Calculated properties

Q: What does revTPSS give for Sn4Cu3Au (C2/m, No. 12)?
A: The density of electronic states g(E) within roughly 0.2 eV on either side of the Fermi level is 0.314 states/eV per atom.

Task: estimate the PBE result for Sr3CrN3 (P63/m) (+1% uniaxial strain along [1-100]).
Answer: unit-cell edge length a 7.881 angstrom, unit-cell edge length c 5.226 angstrom, calculated density 4.237 g/cm³, average nearest-neighbor distance 2.130 angstrom, smallest first-neighbour distance of chromium 1.725 angstrom and d_max from Cr to its first coordination shell 1.727 angstrom
In experiments on unstrained Sr3CrN3 (P63/m), a = 7.724, c = 5.249 Å (single crystal, single-crystal X-ray diffraction).

Q: What does PBEsol give for Sc3InN4 (Cmmm)?
A: The unit-cell edge length a is 6.355 angstrom, the cell length b is 9.079 angstrom, the unit-cell edge length c is 3.203 angstrom, the calculated density is 5.494 g/cm³ and the average nearest-neighbor distance is 2.233 angstrom.

Q: What does MACE-MPA-0 (machine-learned potential) give for Li8TiO6 (P63cm)?
A: The mean atomic volume is 9.9 Å³ per atom.

Q: What does r2SCAN give for VTa2Ba3O9 (P-3m1, No. 164)?
A: The maximum site-projected spin moment is 2.460 Bohr magnetons.

Q: What does SevenNet-l3i5 (machine-learned potential) give for Ni2PdFe2Mn (Cm, No. 8) (+1.2% (001) biaxial strain)?
A: The strain-induced change in total energy is 2.181 meV per atom and the average in-plane stress (σ_xx + σ_yy)/2 (tensile > 0) is 2.278 GPa.

Q: What does r2SCAN+rVV10 give for ordered TaReSe0.5Te3.5 (P3m1, No. 156) (at 1.5 gigapascals)?
A: The mean atomic volume is 25.0 Å³ per atom.

Task: estimate the PBEsol result for MgHfSc2 (Pmm2) (at 8 GPa).
Answer: mean atomic volume 20.1 Å³ per atom

Task: estimate the PBEsol result for AuCuSn2 (P3m1).
Answer: mean atomic volume 20.3 Å³ per atom

Q: What does SevenNet-0 (machine-learned potential) give for Ta3Cr2VC6 (P3, No. 143)?
A: The mean atomic volume is 10.7 Å³ per atom.

Q: What does PBEsol give for Sr2HfNbO6 (P4/mmm)?
A: The bulk modulus B_0 is 179 GPa.

Task: estimate the MACE-MPA-0+D3(BJ) (machine-learned potential) result for α-lithium metagallate (uniaxial strain ∥ [11-20]: -1.2%).
Answer: strain-induced change in total energy 1.169 meV per atom and uniaxial stress (tension positive) -3.610 GPa

Task: estimate the PET-OMat-S+D3(BJ) (machine-learned potential) result for 3R-molybdenum(IV) selenide.
Answer: mean atomic volume 19.7 Å³ per atom

Q: What does MACE-MPA-0 (machine-learned potential) give for hexagonal close-packed molybdenum (remark: without LO-TO splitting)?
A: The ω_max(Γ) is 218 1/cm.

Task: estimate the PBE result for Sn2Ag3Hf3 (P4mm, No. 99) (remark: doubtful: it includes the strain energy of another functional's geometry).
Answer: formation energy -0.12 eV per atom

Task: estimate the PBE result for WNbO4 (Cmmm, No. 65) (uniaxial strain ∥ [100]: +1.5%).
Answer: density of electronic states g(E) within roughly 0.2 eV on either side of the Fermi level 0.482 states/eV per atom